First-principles data

[PBE] BaAg2ZrTe4 [Cmm2], at 1 GPa (remark: without LO-TO splitting): highest-frequency Γ mode without LO–TO splitting = 238 1/cm
[PBE] In4Te3S [Cmmm], (001) plane strained biaxially by +1.6%, remaining dimensions unchanged (remark: doubtful: the gap is so narrow that the bands may be inverted): effective mass of electrons = 0.37 m0
[PBE] NdAlGe [I41md]: formation energy = -0.6 eV/atom
[r²SCAN] InC [Fm-3m]: bulk modulus B0 = 142 GPa
[PBE] GeSi2N4 [P21/m], (001) in-plane biaxial strain of +1.6%: a-axis length = 7.914 angstrom, b = 3.030 angstrom, unit-cell edge length c = 7.782 angstrom, ρ = 3.811 g/cm3, ⟨dNN⟩ = 1.763 angstrom, minimum first-shell distance around N = 1.740 angstrom
[PBE] MnP-type NiSi [Pnma], at 6 GPa: density of electronic states g(E) within roughly 0.2 eV on either side of the Fermi level = 0.258 states/eV per atom
[PBE] Li2TaNbO6 [R3]: V/N = 11 A^3/atom
[PBE] thortveitite-type lutetium pyrosilicate, lattice parameters set to Sc2Si2O7 values: ⟨dNN⟩ = 1.708 angstrom, average of the 6 shortest interatomic distances from the Lu site = 2.169 angstrom
[PET-OMat-S+D3(BJ) (machine-learned potential)] Sr2PdO3 [Immm], +1% uniaxial strain along [001]: lowest ω_opt(Γ) (< 0 if imaginary) = -137.7 1/cm
[PET-OMat-S (machine-learned potential)] Ge3Si [P-4m2]: V/N = 23 A^3/atom
[PBE] InGaS2, sheet, -0.5% uniaxial strain along a shortest lattice vector: effective mass of electrons = 0.24 m0
[PET-OMat-S (machine-learned potential)] HfTa [P-3m1]: formation energy = 0.2 eV/atom
[PBEsol] LuFe2O4 [R-3m], spins alternating (10-10) planes: V/N = 12 A^3/atom [experimental value: LuFe2O4 (R-3m): volume = 12.34 Å³/atom (diffraction)]
[rev-vdW-DF2] Sn2AsF [Pmn21]: V/N = 25 A^3/atom
[PBEsol] YSc2InN4 [I4/mmm] (remark: without LO-TO splitting): highest-frequency Γ mode without LO–TO splitting = 538 1/cm
[SevenNet-l3i5 (machine-learned potential)] B2 MnAu, (111) in-plane biaxial strain of +3%: V/N = 17 A^3/atom
[mBJ] γ-trilithium arsenate, (001) in-plane biaxial strain of +1.5% (remark: doubtful): hole conductivity effective mass (directional harmonic mean) = 6.155 m0
[AM05] MoTe2, sheet (remark: without LO-TO splitting): highest-frequency Γ mode without LO–TO splitting = 292 1/cm
[PBEsol] SiSn [R3m]: lowest ω_opt(Γ) (< 0 if imaginary) = 32.06 1/cm
[PBE] niobium phosphide [I41md], (100) in-plane biaxial strain of -4.5% (remark: without LO-TO splitting): highest-frequency Γ mode without LO–TO splitting = 410 1/cm [experimental value: unstrained NbP (I41md): highest zone-centre phonon = 391 cm⁻¹ (single crystal, Raman at room temperature)]
[revPBE+D3(BJ)] hcp Ag [P63/mmc], -3% biaxial strain in the (0001) plane, other dimensions held (remark: doubtful): density of electronic states g(E) within roughly 0.2 eV on either side of the Fermi level = 0.278 states/eV per atom, strain energy Es = 29.30 meV per atom
[PET-OMat-S (machine-learned potential)] 4H-silicon carbide, (0001) plane strained biaxially by +1.5%, remaining dimensions unchanged: strain energy Es = 8.329 meV per atom, mean in-plane stress σ∥ (positive = tensile) = 8.175 GPa
[LDA] Li2O [Pn-3m]: calculated bandgap = 2.7 eV [experimental value: Li2O (Fm-3m): band gap = 8.0 eV (single crystal)]
[PET-MAD-S 1.6 (machine-learned potential)] In2GaAlSb4 [R3m]: bulk modulus B0 = 45 GPa